DFT results

When rhombohedral BaPtH2 in #166 is calculated with SCAN+rVV10, the calculated energy band gap is 1.94 eV.
When ScGaO3 in Pcca is calculated with N12-SX, the calculated energy band gap is 5.65 eV.
We ran HSE06 hybrid DFT on monoclinic Sc4SbTe4 in #12 (uniaxial [001] strain of -2%) and found that its calculated energy band gap is 0.00 eV.
We ran HSE06+D3(BJ) on triclinic AsO in #2 and found that its calculated energy band gap is 0.00 eV.
When tetragonal AgCuIn2Se4 in #82 (P = 4 GPa) is calculated with HSE06 hybrid DFT, the calculated energy band gap is 0.96 eV. In experiments on AgCuIn2Se4 (alloy, I-42d), the band gap is 1.14 eV (film, optical absorption).
We ran r2SCAN+D3(BJ)-ATM+SOC on In4GaP3As2 in R3m (+3% uniaxial strain along [11-20]) and found that its calculated energy band gap is 0.17 eV.
When cubic NbLiCu4 in #216 (at the lattice parameters of NbPdCu4) is calculated with GGA-PBEsol, the calculated energy band gap is 0.00 eV.
When Cd2PtO4 in Pbam (on the lattice of Ca2PtO4) is calculated with HSE06 hybrid DFT, the calculated energy band gap is 1.84 eV.
When chalcopyrite ZnGeP2 (+0.5% isotropic strain within the (110) plane) is calculated with HSEsol+SOC, the calculated energy band gap is 1.81 eV. As measured, unstrained ZnGeP2 (I-42d) has a band gap of 2.0 eV (single crystal, absorption edge and electroreflectance).
When Ba3Bi4O9 in R32 is calculated with GGA-PBEsol, the calculated energy band gap is 1.60 eV.
When MgMoN2 in P63/mmc is calculated with QSGW, the calculated energy band gap is 1.42 eV.
We ran HSE06 hybrid DFT on tetragonal Co2HfSi2 in #139 (+1.5% isotropic strain within the (100) plane) and found that its calculated energy band gap is 0.00 eV.
When orthorhombic Ag2TiSeTe2 in #36 (at the lattice parameters of Ag2SnSeTe2) is calculated with HSE06 hybrid DFT, the calculated energy band gap is 1.02 eV.
When monoclinic Cs2PuBr5Cl in #8 is calculated with HSE06 hybrid DFT, the calculated energy band gap is 2.39 eV.
When orthorhombic MgAgAsO4 in #63 is calculated with HSE06 hybrid DFT, the calculated energy band gap is 2.92 eV.
When KF in Fm-3m is calculated with DD-RSH-CAM, the calculated energy band gap is 12.50 eV. Experimentally, KF (Fm-3m) has a band gap of 10.7 eV (rocksalt).
We ran HSE06 hybrid DFT on tetragonal PtNiGe in #129 and found that its calculated energy band gap is 0.00 eV.
When RbZnP in P63/mmc is calculated with HSE06 hybrid DFT, the calculated energy band gap is 1.45 eV.
When cubic PbF2 in #225 is calculated with HSE06 hybrid DFT, the calculated energy band gap is 5.74 eV. Experiment gives it a band gap of 5.0 eV (cubic).
We ran vdW-DF-cx on tetragonal ordered MgSe0.5Te0.5 in #122 (+2.4% biaxial strain parallel to (001), zero out-of-plane strain) and found that its calculated energy band gap is 2.26 eV.
We ran AM05 on gamma-MoC in #187 (+1% isotropic strain within the (0001) plane) and found that its calculated energy band gap is 0.00 eV. Measurements on unstrained MoC (NaCl type, Fm-3m) find a band gap of 0 eV (a metal, no gap).
When rhombohedral Cd2Hg3SSe4 in #160 is calculated with TASK, the calculated energy band gap is 0.45 eV.
We ran DFT-LDA on Na2NiBr5 in I4mm and found that its calculated energy band gap is 0.00 eV.
We ran vdW-DF-cx on monoclinic HfSe2Br2 in #12 and found that its calculated energy band gap is 1.15 eV.
When ScAuGe in F-43m is calculated with r2SCANh, the calculated energy band gap is 0.69 eV.
We ran HSE06 hybrid DFT on Ag2CuPbTe4 in I-42m and found that its calculated energy band gap is 0.00 eV.
We ran HSEsol on monoclinic ordered Mg0.75Zn0.25O in #12 (P = 1.5 GPa) and found that its calculated energy band gap is 5.11 eV.
When NaMoTl2F6 in Fm-3m (+2% biaxial strain in the (111) plane) is calculated with GW (G0W0@r2SCAN), the calculated energy band gap is 3.47 eV.
We ran DFT-LDA on hexagonal RbScTe2 in #194 and found that its calculated energy band gap is 0.61 eV.
We ran HSE06 hybrid DFT on orthorhombic Cu2In in #63 (P = 8 GPa) and found that its calculated energy band gap is 0.00 eV.
When hexagonal Mo4InB2P in #187 is calculated with r2SCAN meta-GGA, the calculated energy band gap is 0.00 eV.
We ran evGW0@r2SCAN on triclinic In2Si4O11 in #2 and found that its calculated energy band gap is 5.24 eV.